zinc silicate-IV by HSE06 → cell volume per atom 11.7 Å³ per atom; vs measured: Zn2SiO4 (R-3): volume 12.52 Å³/atom (diffraction)
tetragonal IrU2C2 in No. 139 by r2SCAN → cell volume per atom 15.3 Å³ per atom; vs measured: volume 15.12 Å³/atom (diffraction)
rhombohedral Hf4CN3 in No. 166 by r2SCAN → formation enthalpy -1.72 eV/atom
BaCd11 in I41/amd, (310) surface by r2SCAN → specific surface energy 0.71 J m-2
tetragonal Ni2ZrSi2 in No. 139, point defect Fe(i) by PBEsol → binding energy Eb of one inserted Fe atom -2.35 eV, V(host + one Fe atom) − V(host) 14.5 Å^3, change in total magnetization of the cell upon insertion of one Fe atom 0.00 Bohr magnetons
rhombohedral IrSi64 in No. 166, point defect Br(i) by r2SCAN (remark: with the framework broken) → binding energy Eb of one inserted Br atom -1.77 eV
Ti8Pb in I4/mmm by r2SCAN → density 6.05 g/cc, decomposition energy ΔEd (compound minus competing phases) 32 meV atom⁻¹, cohesive energy (E_coh) 4.51 eV/atom, electronic DOS g(EF) 1.05 per eV per atom
orthorhombic Zr2HoNdO7 in No. 74 by HSE06 (remark: 4f levels left out) → calculated lowest direct bandgap 4.67 eV, calculated band gap with SOC 4.63 eV
tetragonal InBa2O3F in No. 129 by r2SCAN+rVV10 → B0 95 GPa
PrNiZn in P-62m, interstitial H by r2SCAN (remark: 4f moments left out) → binding energy Eb of one inserted H atom 0.35 eV, V(host + one H atom) − V(host) 4.5 Å^3, change in total magnetization of the cell upon insertion of one H atom 0.00 Bohr magnetons
SbB3O6 in C2 by r2SCAN → cell volume per atom 11.0 Å³ per atom
Li2PdSb in Fm-3m by r2SCAN+rVV10 → density 6.57 g/cc, decomposition energy ΔEd (compound minus competing phases) 167 meV atom⁻¹, cohesive energy (E_coh) 3.14 eV/atom, electronic DOS g(EF) 0.31 per eV per atom
cubic TiLa31 in No. 221 by r2SCAN → formation enthalpy 0.02 eV/atom
Ba2SeO5 in I4mm by r2SCAN+rVV10 for the defects, against the other code's G0W0 band edges → n-type Fermi-level limit below the G₀W₀ conduction band edge 1.72 eV
Pb9As4S15 in R3m by r2SCAN+rVV10 → density 6.17 g/cc, decomposition energy ΔEd (compound minus competing phases) 3 meV atom⁻¹, cohesive energy (E_coh) 3.58 eV/atom; vs measured: density 6.18 g/cm³ (gratonite, rhombohedral, calculated from X-ray cell)
monoclinic Co5Fe2 in No. 12, dilute Sn dopant by r2SCAN → E_sol(Sn) 0.90 eV, solution energy of Sn referenced to its chemical potential at saturation 0.90 eV, volume change per Sn solute atom 8.4 Å^3
RhBe in Pm-3m by r2SCAN → magnetic moment per atom 0.00 μB per atom
tetragonal In2Ir4EuGe4 in No. 121 by HSE06 → calculated energy band gap 0.34 eV; vs measured: band gap 0.26 eV (optical)
AgCu16Mg8Ge7Te32 in I-42m by r2SCAN+rVV10 → formation enthalpy -0.29 eV/atom
monoclinic Bi31Ca16AsO64 in No. 8 by r2SCAN+rVV10 → density 7.21 g/cc, cohesive energy (E_coh) 4.57 eV/atom
(112) tetragonal Fe2TaB2 surface in No. 139 by r2SCAN → specific surface energy 2.74 J m-2
monoclinic InAg2Te3 in No. 9 by r2SCAN+rVV10 → cell volume per atom 32.3 Å³ per atom
triclinic tristrontium aluminate (Sr3Al2O6) in No. 1 by r2SCAN → cell volume per atom 15.5 Å³ per atom
(210) cubic antiperovskite SnBa3O surface by r2SCAN+rVV10 → electron work function 2.41 eV